With PBEsol, we obtain for FeMn3Pt3 (P1) a magnetization M of 0.0 μB per atom. With PBEsol, we obtain for NiAg2CuO4 (P2/m) a magnetization M of 0.1 μB per atom. With LDA, we obtain for FeAuPdMn (I-4m2) a magnetization M of 0.2 μB per atom. Calculations on CoLa2MnO6 (R-3) with PBEsol yield a magnetization M of 0.6 μB per atom. When CoLa2MnO6 (P21/c) is measured, the saturation moment per atom is 0.568 μB (powder, 5 K, vibrating-sample magnetometry at 5 T). Calculations on Co7Ni (Fm-3m) with PBEsol+SOC yield a magnetization M of 1.5 μB per atom. With N12, we obtain for Zr3VO (Cmcm) (spins ferromagnetic) a magnetization M of 0.3 μB per atom. With PBEsol, we obtain for MnGaGe (P4/nmm) (-2% (001) biaxial strain) a magnetization M of 0.6 μB per atom. In the lab, unstrained MnGaGe (Cu2Sb type, P4/nmm) shows a saturation moment per atom of 0.553 μB. With r2SCAN, we obtain for MnPd4Pt (C2/m) (+3% (001) biaxial strain) a magnetization M of 0.0 μB per atom. With HSEsol, we obtain for ZrScTi2V2Ru2 (P-4m2) a magnetization M of 0.0 μB per atom. Calculations on BaVCoP2 (I-4m2) with HSE06 (remark: doubtful) yield a magnetization M of 0.0 μB per atom. With r2SCAN, we obtain for K3OsS4 (I4/mmm) (same cell size and shape as Rb3OsS4) a magnetization M of 0.2 μB per atom. Calculations on CuFeBi (P4/nmm) (ε = +1.6% along [001], all other strain components zero) with HISS yield a magnetization M of 0.9 μB per atom. Calculations on ZrVF6 (I4/mmm) with rSCAN yield a magnetization M of 0.0 μB per atom. Calculations on NiTa2Cl12 (P-1) with B1WC yield a magnetization M of 0.1 μB per atom. With PBE0-1/3, we obtain for Cu4FeSi2S7 (C2) (remark: not the ground state) a magnetization M of 0.3 μB per atom. Calculations on MnBeSe2 (P-4m2) (++− spin pattern) with LDA yield a magnetization M of 0.4 μB per atom. With optB88-vdW+SOC, we obtain for Hf2TaV3C4 (P-3m1) (same cell size and shape as Ti2TaV3C4) a magnetization M of 0.2 μB per atom. Calculations on ScMn2P2 (I4/mmm) with PBEsol+SOC yield a magnetization M of 0.3 μB per atom. With PBEsol+SOC, we obtain for UAgGa (P63/mmc) a magnetization M of 0.8 μB per atom. Calculations on SrRuO3 (I4/mcm) (+1.2% (100) biaxial strain) with PBEsol yield a magnetization M of 0.3 μB per atom. In experiments on unstrained SrRuO3 (orthorhombic distorted perovskite (GdFeO3 type), Pnma), the saturation moment per atom is 0.28 μB (high-field magnetization). Calculations on Ir7Ni3 (C2/m) (+0.75% (001) biaxial strain) with r2SCAN (remark: doubtful) yield a magnetization M of 0.4 μB per atom. With PBEsol+SOC, we obtain for GdAu2Si2 (P4/nmm) a magnetization M of 1.4 μB per atom. With r2SCAN+rVV10, we obtain for Pt5NiAs (P4/mmm) a magnetization M of 0.0 μB per atom. With r2SCAN, we obtain for Rb2CuCrCl6 (P-3m1) (parallel spin alignment) a magnetization M of 0.3 μB per atom.